Calculated properties

Hf4N2O5 in I4cm, tetragonal
functional: GGA-PBEsol
remark: doubtful: two programs disagree under PBEsol
enthalpy of formation: -2.98 eV/atom

CaMoO4 in P4/nbm, tetragonal
functional: GGA-PBEsol
cell volume per atom: 12.6 A^3/atom
measured: CaMoO4 (I41/a): volume = 12.98 Å³/atom (diffraction)

KAg3ZrSe2S2 in Cmm2, orthorhombic, +2% (001) biaxial strain
functional: AM05
m_e*: 0.31 m_e

graphite (C) in P6_3/mmc, hexagonal
functional: r2SCAN+rVV10
unit-cell parameter a: 2.455 Å
c lattice constant: 6.674 Å
ρ_calc: 2.290 g/cm3
average nearest-neighbor distance: 1.418 Å
minimum first-shell distance around C: 1.418 Å
maximum first-shell bond length around carbon: 1.418 Å
measured: a = 2.456, c = 6.706 Å (graphite), density = 3.51 g/cm³ (lonsdaleite (hexagonal diamond), calculated density)

Rb2SBr4 in I4/mmm
functional: PBEsol+D3
computed band gap: 1.65 eV

FrMnP in P4/nmm, tetragonal
functional: GGA-PBEsol
computed band gap: 0.00 eV

CdNiOS in P4/nmm, tetragonal
functional: r²SCAN
density of states N(E) averaged over approximately E_F ± 0.2 eV: 0.510 states/eV per atom

C8H5ClN4 in P-1, triclinic, -0.5% (001) biaxial strain
functional: rVV10
computed direct band gap: 2.602 eV

CdHgSe2 in P-4m2
functional: GGA-PBEsol
elastic tensor component C44: 21.86 GPa
Poisson's ratio from the Hill-averaged bulk and shear moduli: 0.372
longitudinal wave velocity of the polycrystalline aggregate: 3.231 km s⁻¹
transverse wave speed c_T in a polycrystalline solid: 1.460 km s⁻¹
θ_D from elastic constants: 160.3 K

zinc-blende GaN in F-43m, -0.8% uniaxial strain along [110]
functional: DFT-LDA
cell volume per atom: 11.5 A^3/atom
measured: unstrained GaN (P63mc): volume = 11.52 Å³/atom (diffraction)

Se in P42/mnm, at 4 GPa
functional: HSE06+D3(BJ)
density of states N(E) averaged over approximately E_F ± 0.2 eV: 0.514 states/eV per atom
Fermi velocity averaged over the Fermi surface: 8.728 10⁵ m/s

RbCuMnTe2 in I-4m2, tetragonal, uniaxially strained by +1.2% along [001]
functional: MACE-MPA-0 (machine-learned potential)
E_strained − E_unstrained: 0.351 meV/atom
uniaxial stress σ (positive in tension): 0.319 GPa

TaCu3Al2 in P63/mmc
functional: HSE
computed band gap: 0.00 eV

Ga6S2OSe6 in Imm2, orthorhombic
functional: r²SCAN
computed band gap: 2.13 eV

AgBiTe2 in R3m
functional: GW (G₀W₀@HSE06)
computed direct band gap: 1.185 eV
measured: AgBiTe2 (rocksalt (B1), Fm-3m): band gap = 0.3 eV

Hf4Ru3Co in Pmmm, orthorhombic
functional: WC
net magnetic moment μ: 0.08 μ_B/atom

SrFeBi2O6 in R3
functional: HSE
highest spin moment of any atom: 4.179 μB

TaMoIrRh in Pmmm, on the lattice of WMoIrRh
functional: PET-OMat-S (machine-learned potential)
K_0: 309 GPa

Fe5Ir4 in I4/mmm, tetragonal, under +2.4% shear between [110] and [001]
functional: HSE
remark: not the ground state
net magnetic moment μ: 1.78 μ_B/atom

C24H15NF6O8S8 in P-1, triclinic
functional: rVV10
computed band gap: 0.31 eV

CuSiO3 in Pmma, orthorhombic, -1.6% (001) biaxial strain
functional: r2SCAN+D3(BJ)
remark: not the ground state
net magnetic moment μ: 0.20 μ_B/atom

Heusler TaCo2Al
functional: DFT-LDA
enthalpy of formation: -0.50 eV/atom

NbPt2Se4Te2 in Cm, monoclinic, uniaxially strained by -1% along [010]
functional: rev-vdW-DF2
density of states N(E) averaged over approximately E_F ± 0.2 eV: 0.471 states/eV per atom
E_strained − E_unstrained: 0.597 meV/atom
uniaxial stress σ (positive in tension): -0.862 GPa

Hf2SnS5Se in P3m1, trigonal, +1.5% (0001) biaxial strain
functional: PET-OMat-S+D3(BJ) (machine-learned potential)
cell volume per atom: 22.8 A^3/atom

MnS in Fm-3m
functional: GGA-PBEsol
remark: not the ground state
θ_D from elastic constants: 413.8 K
measured: Debye temperature = 419 K (NaCl type, from elastic constants)

Si3GeC4 in Amm2, at 6 GPa
functional: GFN1-xTB (tight binding)
computed direct band gap: 3.406 eV

ordered Mg0.5Zn0.5SnO3 in R3, rhombohedral
functional: r²SCAN
ρ_calc: 6.264 g/cm3
average nearest-neighbor distance: 2.022 Å
unit-cell parameter a: 5.259 Å
c lattice constant: 14.05 Å
mean bond length between the Mg site and its 3 nearest neighbours: 2.022 Å

TiC in P6_3/mmc, hexagonal, at 8 gigapascals
functional: BLYP
cell volume per atom: 10.7 A^3/atom
measured: TiC (Fm-3m) at ambient pressure: volume = 10.13 Å³/atom (diffraction)

LaAsSb in P4/nmm, tetragonal
functional: r²SCAN
density of states N(E) averaged over approximately E_F ± 0.4 eV: 0.704 states/eV per atom
Γ-point frequency of the computational cell's topmost phonon branch: 152.5 cm^-1

InGa5P2Sb4 in P3m1, trigonal
functional: r²SCAN
cell volume per atom: 26.9 A^3/atom

CrNbF6 in P4/mmm, no spin
functional: optB88-vdW
cell volume per atom: 15.5 A^3/atom
measured: CrNbF6 (I4/mmm): volume = 16.22 Å³/atom (293 K, diffraction)

ordered Mg0.5Zn0.5In in R-3m, rhombohedral, lattice fixed to that of AgZnIn2
functional: AM05
remark: doubtful
Fermi velocity averaged over the Fermi surface: 12.07 10⁵ m/s